Stillinger-Weber (force field) predicts that Zn8Se3Te5 (P3m1) has a shear modulus (Hill average) of 29.50 GPa, a Young's modulus (Hill average) of 77.85 GPa, an elastic constant C11 of 118.9 GPa, an elastic constant C12 of 57.61 GPa, an elastic constant C13 of 46.41 GPa and an elastic constant C33 of 110.4 GPa.

DFT (LDA) gives GaVO4 (Cmcm, orthorhombic) (in the AlVO4 lattice) a calculated smallest direct gap of 3.186 eV.

GW (G0W0 from HSE06) gives SrYF5 (P-1, triclinic) a calculated smallest direct gap of 9.856 eV.

PET-MAD-S 1.6 (machine-learned potential) predicts that In6BAs7 (R3m, rhombohedral) has an energy of formation of -0.18 eV per atom.

DFT (r2SCAN) predicts that MgCN2 (R-3m, rhombohedral) (biaxially strained by -1% in the (0001) plane) has a static permittivity of 7.9.

DFT (LDA) gives ZrSn2S4Se2 (P3m1, trigonal) a calculated band gap of 0.45 eV.

DFT-PBEsol gives CaO2 (Immm) a volume of 12.5 Å³ per atom.

AM05 predicts that CaGa2SiN4 (I-42m, tetragonal) (at 6 GPa) has a calculated band gap of 2.08 eV.

PBEsol+DMFT predicts that SrMoF6 (P312, trigonal) has a largest lasting moment of a d shell in the paramagnet of 1.876 μB and a largest instantaneous moment of a d shell of 2.096 μB.

DFT-PBEsol predicts that Zr5Ag (P4/mmm, tetragonal) has an elastic constant C33 of 136.4 GPa, an elastic constant C44 of 57.75 GPa, a Drude plasma energy (mean over directions) of 3.783 eV, a Drude plasma energy (in the basal plane) of 4.065 eV, a Drude plasma energy (along c) of 3.143 eV and a resistivity times mean free path, ρλ (mean over directions) of 12.27 10⁻¹⁶ Ω m².

hybrid DFT (HSE06) predicts that Pt2CoAl3 (P4/mmm, tetragonal) ([110] axis strained uniaxially by -1.5%) has a density of states within about 0.2 eV of the Fermi level of 0.214 states/eV per atom, an energy relative to the unstrained cell of 1.733 meV/atom and a uniaxial stress, positive in tension of -2.844 GPa.

GFN1-xTB (tight binding) gives Al2GaAsP2 (I-4m2, tetragonal) a volume of 21.8 Å³ per atom.

DFT (r2SCAN) predicts that BaLa3Al8 (P3m1) has a resistivity at 300 K of 75.6 μΩ cm.

WC gives NbZrGe2As2 (P4mm, tetragonal) an energy of formation of -0.67 eV per atom.

DFT-PBEsol predicts that MoIr2Cu (P4/mmm, tetragonal) has an energy of formation of -0.10 eV per atom.

DFT (LDA) gives NbVMoO8 (Cm) (remark: doubtful: it includes the strain energy of another functional's geometry) an energy of mixing from V2MoO8 and Nb2MoO8 in the Cm structure of 5.146 meV/atom.

PBE0-1/3 predicts that NiZrF6 (Fm-3m, cubic) (biaxially strained by +0.75% in the (001) plane) (remark: without LO-TO splitting) has a top optical phonon of 667 cm⁻¹.

In the lab, unstrained PbO2 (P42/mnm) shows a highest zone-centre phonon of 653 cm⁻¹ (Raman). DFT-PBEsol gives β-PbO2 (P4_2/mnm, tetragonal) (biaxially strained by +0.5% in the (110) plane) (remark: without LO-TO splitting) a top optical phonon of 606 cm⁻¹.

DFT (r2SCAN) predicts that FeCo4Al3 (P4/mmm, tetragonal) has an elastic constant C13 of 134.5 GPa, an elastic constant C33 of 290.3 GPa, an elastic constant C44 of 159.0 GPa, a largest spin moment on one atom of 3.046 μB, a Poisson's ratio (Hill average) of 0.228 and a longitudinal speed of sound in a polycrystal of 7.292 km/s.

PET-OMAD-S (machine-learned potential) predicts that NiPtSi4 (P4/mmm) has a volume of 14.5 Å³ per atom.

DFT-PBEsol gives Nb3Pd2 (I4/mmm, tetragonal) (biaxially strained by +1.5% in the (001) plane) a volume of 16.4 Å³ per atom.

WC gives ordered Mg0.75Zn1.25Ge (P-43m, cubic) (remark: doubtful: the cell and its end members may not have kept one structure) an energy of mixing from Mg2Ge and Zn2Ge in the Fm-3m structure of -9.686 meV/atom.

hybrid DFT (HSE06) predicts that TaNbAsN (Pc, monoclinic) has an energy of formation of -0.65 eV per atom.

hybrid DFT (HSE06) predicts that ZrGaIn2 (I4/mmm, tetragonal) has an elastic constant C13 of 42.54 GPa, an elastic constant C33 of 173.1 GPa, an elastic constant C44 of 67.41 GPa, a Poisson's ratio (Hill average) of 0.216, a longitudinal speed of sound in a polycrystal of 4.787 km/s and a transverse speed of sound in a polycrystal of 2.882 km/s.